cubic YF$_{3}$ (Pm$\bar{3}$m) by r²SCAN+rVV10 => net spin moment 0.00 Bohr magnetons per atom
Fe3Si (Fm-3m) by r2SCAN meta-GGA => energy advantage of parallel spin alignment over the best alternative arrangement 79.8 meV per magnetic atom
cubic CsAu (Pm$\bar{3}$m) by HSE06 hybrid DFT => theoretical VBM–CBM gap 1.07 eV [experimental value: band gap = 2.5 eV]
Cs2AgBi (Cmcm) by HSEsol => net spin moment 0.00 Bohr magnetons per atom
monoclinic C$_{2}$H$_{5}$SCl (P2$_{1}$) by r²SCAN+D4 => volume per atom 11.7 Å³/atom
Al2 Au2 Tb1 (No. 129) by r2SCAN meta-GGA => volume per atom 19.4 Å³/atom
monoclinic CuSO$_{4}$ (C2/c) by r²SCANh => theoretical VBM–CBM gap 3.39 eV
LaVO2N (C2) by r2SCAN meta-GGA => volume per atom 11.7 Å³/atom
Al2O3 (Pbcn) by r2SCAN meta-GGA => rigidity modulus 164.3 GPa, tensile modulus 406 GPa [experimental value: Al2O3 (corundum, R-3c): shear modulus = 163 GPa (polycrystal, 298 K); Al2O3 (phase not stated): Young's modulus = 380 GPa (fibre)]
monoclinic CsTl$_{2}$GaF$_{6}$ (Cm) by HSE06 hybrid DFT => net spin moment 0.00 Bohr magnetons per atom
rhombohedral TaCBr (R$\bar{3}$m), spin polarisation off by r²SCAN+rVV10 => theoretical VBM–CBM gap 0.00 eV
cubic perovskite SrCuO$_{3}$ by r2SCAN meta-GGA => formation energy per atom -1.53 eV atom⁻¹
orthorhombic Rb$_{2}$CuSb (Cmcm) by HSE06 hybrid DFT => theoretical VBM–CBM gap 1.74 eV
MnO (P-1) by r2SCAN meta-GGA => mass density 3.62 g/cm^3, cohesion energy 4.78 eV atom⁻¹ [experimental value: MnO (Fm-3m): density = 5.37 g/cm³ (296 K); MnO (rock-salt, Fm-3m): cohesive energy = 4.75 eV per atom]
xenotime YPO$_{4}$ by r2SCAN meta-GGA => formation energy per atom -3.30 eV atom⁻¹
monoclinic TiTeI$_{2}$ (C2/m) by HSE06 hybrid DFT => net spin moment 0.00 Bohr magnetons per atom
Ta2VS6 (Cm) by r²SCAN+rVV10 => largest atomic magnetic moment 1.42 Bohr magnetons, spontaneous magnetization 0.00 T, energy advantage of parallel spin alignment over the best alternative arrangement -36 meV per magnetic atom
TiAg (P4/nmm) by r2SCAN meta-GGA => mass density 7.48 g/cm^3, signed distance to the hull of all other phases (positive above) 68 meV per atom, cohesion energy 3.76 eV atom⁻¹, DOS at E$_{F}$ 0.70 per eV per atom
orthorhombic NaGe$_{3}$P$_{3}$ (Pmc2$_{1}$) by a fit to the RPA's screening (on r²SCAN's bands) => screening parameter 1.18 Å⁻¹
triclinic HgFe$_{2}$VO$_{6}$ (P$\bar{1}$) by r²SCAN+U => largest atomic magnetic moment 3.88 Bohr magnetons, spontaneous magnetization 0.00 T, energy advantage of parallel spin alignment over the best alternative arrangement -124 meV per magnetic atom
NaLiMg2Bi2 (P-3m1) by r2SCAN meta-GGA => theoretical VBM–CBM gap 0.77 eV
trigonal Tl$_{2}$Se (P$\bar{3}$m1) by vdW-DF-cx => net spin moment 0.00 Bohr magnetons per atom
rhombohedral Mn$_{2}$CrOsO$_{6}$ (R3) by r²SCAN+U => mass density 6.82 g/cm^3, signed distance to the hull of all other phases (positive above) 17 meV per atom
hexagonal Cs$_{6}$AgSbTe (P$\bar{6}$) by r²SCAN+rVV10 => theoretical VBM–CBM gap 0.69 eV
tetragonal LiSi (I4$_{1}$/a) by HSE06 hybrid DFT => theoretical VBM–CBM gap 0.20 eV
tetragonal HoPt$_{4}$ (I4/m) by r2SCAN meta-GGA => formation energy per atom -0.74 eV atom⁻¹
SiHS (R-3) by HSE06 hybrid DFT => theoretical VBM–CBM gap 4.04 eV
triclinic Tm$_{2}$Lu$_{4}$S$_{9}$ (P1) by HSE06 hybrid DFT (remark: 4f levels left out) => theoretical min. direct gap 3.16 eV
GdCoB2 (Pnma) by r2SCAN meta-GGA => theoretical min. direct gap 0.09 eV
triclinic RbGaSn$_{2}$S$_{6}$ (P1) by HSE06 hybrid DFT => theoretical VBM–CBM gap 3.05 eV
triclinic BiMnO(AsO$_{4}$) (P$\bar{1}$) by a test of r²SCAN+U's magnetic order (no splitting calculated) => HSE06-calculated average altermagnetic (AM) splitting of opposite-spin bands 0.000 eV
orthorhombic UPtSi (Pnma) by DFT (PBE) => net spin moment 0.67 Bohr magnetons per atom